Simulation summary

Formula & Space group & Case & Functional & Remark & Result & lab value \\
\hline
In4Te2SeS & Pm & sheet, 2 layers & DFT (LDA) & - & electron affinity 4.8 eV & - \\
rock-salt TiC & Fm-3m & neutral Ti vacancy, 32-atom cell, Ti-rich & DFT (LDA) & doubtful: it includes the strain energy of another functional's geometry & defect formation energy 9.3 eV & - \\
SnSi$_{2}$Ge$_{3}$ & P3m1 & bismuth substituting for tin, 1/4 substitution & DFT-r2SCAN & doubtful: it includes the strain energy of another functional's geometry & substitution energy 1.1 eV & - \\
Ca$_{2}$Mg$_{3}$Si & R-3m & gallium substituting for silicon, 1/4 substitution & DFT-PBE & - & lattice constant a 5.966 Å; lattice constant c 14.72 Å; mean distance from the doped site to its 6 nearest neighbours 3.023 Å; change in volume per atom 1.126 % & - \\
SnGe$_{6}$Si$_{3}$ & R3m & neutral oxygen at an interstitial site, 30 atoms per supercell & DFT-r2SCAN & - & density of states within about 0.4 eV of the Fermi level 0.044 states/eV per atom & - \\
MoW$_{2}$O$_{9}$ & Cmmm & - & MACE-MPA-0 (machine-learned potential) & - & shear modulus (Hill average) 94.67 GPa; Young's modulus (Hill average) 237.0 GPa; highest zone-centre vibration of the computed cell 926.2 cm⁻¹; Poisson's ratio (Hill average) 0.251; longitudinal speed of sound in a polycrystal 7.282 km/s; transverse speed of sound in a polycrystal 4.196 km/s & - \\
W$_{2}$SSe$_{3}$ & P-6m2 & - & HSE06@PBE & - & theoretical widest gap near the Fermi level 1.019 eV; theoretical gap between filled and empty levels 1.019 eV & - \\
Pb$_{4}$SO$_{3}$ & - & two-dimensional crystal & DFT-PBEsol & doubtful: it includes the strain energy of another functional's geometry & energy of mixing from PbO and PbS as such sheets 128.2 meV/atom & - \\
ZrMoS$_{4}$ & P-6m2 & selenium substituting for sulfur (next to 3 Mo), 1/16 substitution & r2SCAN+D3(BJ) & - & substitution energy 0.2 eV & - \\
SrCu$_{2}$O$_{2}$ & Fddd & - & DFT-PBE & - & theoretical widest gap near the Fermi level 1.776 eV; theoretical gap between filled and empty levels 1.776 eV & SrCu2O2 (I41/amd): band gap = 3.2 eV (p-type) \\
titanium disilicide (TiSi$_{2}$) & - & (001) surface slab, approx. thickness 7 Å, Ta instead of the outermost Si & DFT-PBEsol & - & density of states within about 0.2 eV of the Fermi level 1.128 states/eV per atom & - \\
Ba2ZrRuO6 & P4/mmm & - & MACE-MPA-0 (machine-learned potential) & - & elastic constant C44 71.02 GPa; highest zone-centre vibration of the computed cell 680.8 cm⁻¹ & - \\
layered hexagonal AlN & P63/mmc & neutral N interstitial, 48-atom cell & SCAN & - & net spin moment of the cell 1 μB; largest spin moment on one atom 0.286 μB & - \\
calcium subnitride (Ca$_{2}$N) & R-3m & (11-20) surface, d$_{slab}$ = 3.6 Å & r2SCAN+rVV10 & doubtful & work function 2.1 eV & Ca2N (R-3m): work function = 3.5 eV (photoemission) \\
Th$_{3}$B$_{2}$C$_{3}$ & P2/m & gallium substituting for boron, 1/8 substitution & MACE-MPA-0 (machine-learned potential) & - & substitution energy 0.7 eV & - \\
bismuth antimonide (BiSb) & R3m & (11-20) surface, d$_{slab}$ = 8.9 Å & DFT-PBEsol & - & surface energy 0.4 J/m² & - \\
rock-salt scandium monoantimonide(110) surface & Fm-3m & d$_{slab}$ = 10.2 Å & DFT (LDA) & - & density of states within about 0.2 eV of the Fermi level 0.380 states/eV per atom & - \\
fcc cobalt metal(111) surface & - & d$_{slab}$ = 14.2 Å & DFT-PBE & - & mean distance to the nearest neighbour 2.460 Å; distance between the film's outermost nuclei 12.13 Å; shortest distance between two atoms 2.440 Å & - \\
Fe3CoB2 & Fmm2 & (110) surface, 3.6 Å film & MACE-MPA-0 (machine-learned potential) & - & surface energy 2.7 J/m² & - \\
Ti$_{4}$AlSi$_{3}$ & I4/mmm & gallium substituting for silicon (next to 2 Al, 2 Si and 8 Ti), 1/12 substitution & DFT-PBEsol & - & density of states within about 0.4 eV of the Fermi level 0.636 states/eV per atom & - \\
Cd$_{2}$Sn$_{3}$O$_{8}$ & C2/m & neutral cadmium-on-tin antisite (site 2 of 2), 26 atoms per supercell & DFT (LDA) & - & net spin moment of the cell 2 μB; largest spin moment on one atom 0.302 μB & - \\
RuCu$_{2}$Al$_{6}$ & P-3m1 & neutral vacant copper site, 36 atoms per supercell & DFT-PBEsol & - & mean outward shift of the defect site's first shell of neighbours -0.063 Å; largest shift of a host atom 0.684 Å & - \\
Sc2Ge2Te5 & P-3m1 & P substituting for Te (next to 3 Sc), 1 in 20 & rev-vdW-DF2 & doubtful & lattice constant c 17.00 Å & - \\
wolframite-type scandium orthotantalate & - & neutral tantalum-on-scandium antisite, supercell size: 24 atoms, reference: pure elements & MACE-MPA-0 (machine-learned potential) & - & defect formation energy 3.5 eV & - \\